KRbMg2Sb2 [P4mm] by DD-r²SCANH => theoretical band gap 2.26 eV
ordered In<sub>0.4</sub>Ga<sub>0.6</sub>N [Imm2] by LAK => theoretical band gap 1.17 eV; vs measured: In0.4Ga0.6N (alloy, P63mc): band gap 2.05 eV (film, optical transmission)
Fe2TaGe [Fm-3m] by r²SCAN => theoretical band gap 0.00 eV
Ag<sub>4</sub>HClBr<sub>2</sub> [P2/m] by M06-SX => theoretical band gap 1.25 eV
TiS<sub>2</sub>Br<sub>2</sub> [C2/m] by HSE06+D3 => theoretical band gap 2.01 eV
AgCsCl<sub>2</sub> [R-3m] by SCAN0 => theoretical band gap 6.00 eV; vs measured: AgCsCl2 (Cmcm): optical gap 4.38 eV (powder, indirect, microcrystals grown with NaCl additive (Na/Ag = 0.5), Tauc plot)
Fe<sub>2</sub>C [I4/mcm] by r²SCAN+rVV10 => theoretical band gap 0.00 eV
BiYMn<sub>2</sub>O<sub>6</sub> [R3] by HISS => theoretical band gap 2.36 eV
Ba2TaSnO6 [P4/mmm], +1.5% uniaxial strain along [110], other dimensions held by HSE06 => theoretical band gap 0.00 eV
ordered Cs<sub>1.5</sub>Rb<sub>0.5</sub>S [P-4m2], at 1.5 GPa by PBE0-1/3 => theoretical band gap 4.20 eV
SnCSi<sub>6</sub> [Pmm2] by MS-B86bl => theoretical band gap 0.00 eV
PtPdF<sub>6</sub> [R-3], +0.5% uniaxial strain along [0001] by HSE06 (remark: doubtful: it relaxed to a cell whose proportions differ from the given one's by over 8%) => theoretical band gap 0.00 eV